Crystal & Space group & lab value & Theory & Mean atomic volume [Å3/atom] \\
\hline
Sb4Se5S & P21 & - & r2SCAN+rVV10 & 28.4 \\
blossite (copper divanadate) & - & volume = 12.67 Å³/atom (diffraction) & r2SCAN+U & 12.8 \\
ZrTaC2 & R-3m & - & r²SCAN & 12.0 \\
ordered Ba$_{0.25}$Sr$_{0.75}$MnO$_{3}$ & R$\bar{3}$m, rhombohedral & - & r2SCAN+U & 11.2 \\
chalcopyrite CuBSe$_{2}$ & I$\bar{4}$2d, tetragonal & - & r2SCAN+rVV10 & 16.7 \\
InGeSiP & Pmn2$_{1}$, orthorhombic & - & r2SCAN+rVV10 & 23.1 \\
Ni2Al & Fm-3m & - & PBEsol & 13.1 \\
Ga$_{4}$HfSn$_{2}$GeO$_{14}$ & P1, triclinic & - & HSE06 & 10.8 \\
MgCdZnAsP & P3m1, trigonal & - & r2SCAN+rVV10 & 20.5 \\
Li$_{2}$B & R3m, rhombohedral & - & r2SCAN+rVV10 & 14.5 \\
Ba3PdO4 & Cmcm & - & r2SCAN+rVV10 & 19.1 \\
Y$_{4}$NbN$_{5}$ & C2/m, monoclinic & - & r²SCAN & 13.6 \\
Ni$_{2}$MnF$_{6}$ & P4$_{2}$/mnm, tetragonal & - & r2SCAN+U & 11.8 \\
Ca$_{2}$Ga$_{2}$O$_{5}$ & Ima2, orthorhombic & - & r²SCAN & 12.1 \\
La$_{2}$AcTaNb$_{2}$O$_{12}$ & Cc, monoclinic & - & HSEsol & 13.5 \\
arsenic(III) telluride (As$_{2}$Te$_{3}$) & C2/m, monoclinic & volume = 28.35 Å³/atom (300 K, diffraction) & HSE06+D3 & 26.6 \\
AgZn2InSe4 & Pmn21 & - & r²SCAN & 25.3 \\
CsPrGaPS$_{2}$ & Cmcm, orthorhombic & - & r2SCAN+rVV10 & 29.7 \\
α-trimagnesium dibismuthide & - & - & r2SCAN+rVV10 & 27.6 \\
Hf7C5Cl4 & P-3m1 & - & r²SCAN & 16.1 \\
Tm$_{2}$Cu(SO$_{4}$)$_{2}$(TeO$_{3}$)$_{2}$ & P$\bar{1}$, triclinic & volume = 13.17 Å³/atom (298 K, diffraction) & r2SCAN+U & 13.0 \\
CuAu-ordered InGaP2 & P-4m2 & - & r2SCAN+rVV10 & 22.7 \\
SrTa2O6 & P4/mmm & SrTa2O6 (Pnma): volume = 13.12 Å³/atom (diffraction) & r²SCAN & 13.7 \\
MnPtGe & Pnma & - & r²SCAN & 16.2 \\
Li2La2Pr4Ga & I4/mmm & - & r²SCAN & 31.1 \\
CsRb$_{4}$SnP$_{3}$ & P2$_{1}$/c, monoclinic & - & r2SCAN+rVV10 & 33.8 \\
neodymium(III) nitride (NdN) & P6$_{3}$/mmc, hexagonal & NdN (Fm-3m): volume = 16.87 Å³/atom (diffraction) & r²SCAN & 19.9 \\
CrC$_{2}$O$_{4}$F$_{6}$ & R$\bar{3}$m, rhombohedral & - & r2SCAN+rVV10 & 15.1 \\
CsSrAsO$_{3}$ & P2$_{1}$3, cubic & - & r²SCAN & 22.5 \\
LiVF$_{6}$ & R$\bar{3}$, rhombohedral & - & r²SCAN & 12.0 \\
triclinic bismuth orthotantalate & - & BiTaO4 (Pnna): volume = 13.72 Å³/atom (diffraction) & HSE06 & 13.7 \\
Na$_{5}$Bi$_{2}$Ti$_{4}$Nb$_{3}$O$_{7}$F$_{28}$ & P1, triclinic & - & r2SCANh & 14.6 \\